Computed values

| Compound | Symmetry | System | Method | Remark | Result | lab value |
|---|---|---|---|---|---|---|
| NbSe2Cl2 | - | two-dimensional structure, +1% uniaxial strain in its plane, at right angles to a shortest lattice vector | DFT-LDA | - | E_vac − E_CBM 4.37 eV | - |
| K2PbTa2O7 | I4/mmm | - | SevenNet-0 (machine-learned potential) | - | bulk modulus K 98 GPa | - |
| ZnMn4Se2Te3 | I-4m2 | - | DFT (r2SCAN) | - | net spin moment 2.00 μ_B/atom | - |
| Hf3ZrO2 | C2/m | - | SevenNet-0 (machine-learned potential) | - | E_f -1.71 eV/atom | - |
| Hg2Cd3S4Te | R3m | +2.25% biaxial strain in the (10-10) plane | DFT (PBEsol) | - | computed E_gap 0.00 eV | - |
| CoPS | P21/c | - | DFT (r2SCAN) | - | a-axis lattice constant 5.565 angstrom; b 5.395 angstrom; c 5.533 angstrom; ρ 5.031 g cm⁻³; average nearest-neighbor distance 2.185 angstrom; conventional unit cell angle β 104.2 deg | CoPS (pyrite-type derivative, tetragonal): density 5.08 g/cm³ (298 K, X-ray density) |
| ZrS2 | R-3m | - | hybrid DFT (HSE06) | - | computed smallest valence-to-conduction band gap at the same k-point 2.435 eV | - |
| SiF4 | C2/c | - | DD-RSH-CAM | - | computed smallest valence-to-conduction band gap at the same k-point 16.12 eV | - |
| oP10-FeB4 | - | +2% uniaxial strain along [010] | DFT (r2SCAN) | - | DOS near EF (about ±0.2 eV) 0.324 states/eV per atom; E_strain 6.018 meV per atom; σ (uniaxial, tension positive) 13.80 GPa | - |
| CoNiCl6 | P-31m | - | PBEsol+SOC | - | computed E_gap 0.00 eV | - |
| Be2SnPbSb4 | I-4 | - | DFT (PBEsol) | - | E_f 0.10 eV/atom | - |
| SrZn2Sb2 | P-3m1 | - | r2SCAN+rVV10 | - | computed E_gap 0.00 eV | band gap 0.27 eV (polycrystal, thermal gap from the Seebeck maximum) |
| PtSeO4 | Cmcm | - | DFT (r2SCAN) | - | electron band mass 0.49 m_0 | - |
| Ba2CuInO3S | P4/nmm | +4.5% shear strain between [110] and [001] | MN15 | doubtful: the cells may differ in a second way, such as a distortion that only some of them made, so their differences needn't come from the stated change | computed E_gap 3.37 eV | - |
| InGa3PSb3 | Amm2 | -1.5% biaxial strain in the (100) plane | PBE0 | - | strong-absorption onset (α = 10 μm⁻¹) 2.579 eV; optical reflectance for 589 nm light 33.04 %; refractive index at 589 nm 3.693; refractive index at 193 nm 1.662; k at 193 nm 2.925 | - |
| KCdPS4 | I-4 | - | hybrid DFT (HSE06) | - | cell volume per atom 30.3 A^3/atom | - |